First-principles data

| Formula | Space group | Case | Functional | Remark | Result | measured |
|---|---|---|---|---|---|---|
| zinc-blende AlSb | - | - | DFT-r2SCAN | - | maximum directional lattice thermal conductivity at room temperature from the Boltzmann transport equation with r2SCAN 61.27 W/m-K | - |
| RhSi | Pnma | - | r²SCAN, at 300 K with vibrations | - | equilibrium volume at room temperature (r2SCAN + phonons) 13.79 A^3/atom | RhSi (P21/c): volume 13.04 Å³/atom (diffraction) |
| B1 MgS | - | - | r²SCAN+rVV10 | - | maximum directional lattice thermal conductivity at room temperature from the Boltzmann transport equation with r2SCAN 19.13 W/m-K | - |
| monoclinic LiTi(HAsO4)(AsO4) | Pc | element: O | r²SCAN+U, harmonic | - | lowest q = 0 optical phonon wavenumber at the r2SCAN+U level (negative for an unstable mode) 58 cm-1; ω_max(Γ) (r2SCAN+U, no LO-TO splitting) 2512 cm-1; min ω_ph(q) over cell-doubling q (r2SCAN+U, < 0 if imaginary) 31 cm-1; largest imaginary phonon frequency (r2SCAN+U, reported as negative, 0 if none) 0 cm-1; highest r2SCAN+U phonon frequency 2598 cm-1; r²SCAN+U mean phonon frequency ⟨ω⟩ 501 cm-1 | - |
| orthorhombic CuNiMnO4 | Imma | - | Boltzmann equation in r²SCAN+U | without scattering by electrons or spins | lattice thermal conductivity anisotropy κ_max/κ_min at room temperature (r2SCAN+U) 1.86; smallest eigenvalue of the κ_lat tensor (r2SCAN+U, T = 300 K) 5.11 W/m-K; orientation-averaged phonon thermal conductivity at room temperature from r²SCAN+U Boltzmann transport calculations 6.95 W/m-K | - |
| monoclinic ThTi2O6 | C2/c | - | HSE06 with spin-orbit coupling | - | HSE06 direct–fundamental gap difference including SOC 0.13 eV; SOC-induced band gap narrowing (HSE06) 0.04 eV | - |
| ZnAlON | Pca21 | - | DFT-r2SCAN | - | volume per atom 11.0 A^3/atom | - |
| Cu2CdSnTe2Se2 | C2 | - | r²SCAN+rVV10 | - | volume per atom 26.9 A^3/atom | - |
| tetragonal Ca2ZrO4 | P4_122 | - | DFT-r2SCAN | - | theoretical electronic band gap 4.70 eV | - |
| tetragonal MgHgSn2P4 | I-4 | temperature: 300, mass of: Hg, mass: 112.4 | Boltzmann equation in r²SCAN+rVV10, with Hg's mass set to 112.4 | - | orientation-averaged phonon thermal conductivity at room temperature from the Boltzmann transport equation using r²SCAN and a modified mass for one element 5.82 W/m-K; maximum directional κ_L at room temperature from the r2SCAN phonon Boltzmann transport equation with one element's mass modified 6.00 W/m-K; lowest directional κ_L at room temperature (r2SCAN, phonon BTE, mass of one element altered) 5.47 W/m-K; lattice thermal conductivity anisotropy κ_max/κ_min at room temperature with one element's mass changed (BTE, r2SCAN) 1.10; κ_lat (avg., isotopically pure, 300 K, r2SCAN-BTE, mass of one element modified) 5.93 W/m-K; mean fractional linewidth ⟨Γ/ω⟩ at room temperature from the phonon BTE (r2SCAN, one element assigned a different mass) 0.88 % | - |
| cinnabar (HgS) | P3221 | - | Boltzmann equation in r²SCAN+rVV10 | - | proportion of κ_L due to wave-like phonon tunnelling at room temperature (Boltzmann equation, r2SCAN) 7.38 %; κ_ph anisotropy ratio (max/min, 300 K, r2SCAN-BTE) 1.51; lowest principal lattice thermal conductivity at room temperature from the phonon Boltzmann equation with r2SCAN force constants 1.05 W/m-K; mean ratio of phonon line width to phonon frequency at room temperature (DFT-BTE, r2SCAN) 3.16 %; average κ_L at room temperature (BTE, r2SCAN) 1.22 W/m-K | - |
| monoclinic Sc2Si2O7 | P2_1/m | - | DFT-r2SCAN | - | shear modulus 78 GPa; Young's modulus E 195 GPa | Sc2Si2O7 (beta (type C), C2/m): Young's modulus 229 GPa (ceramic, 300 K, nanoindentation) |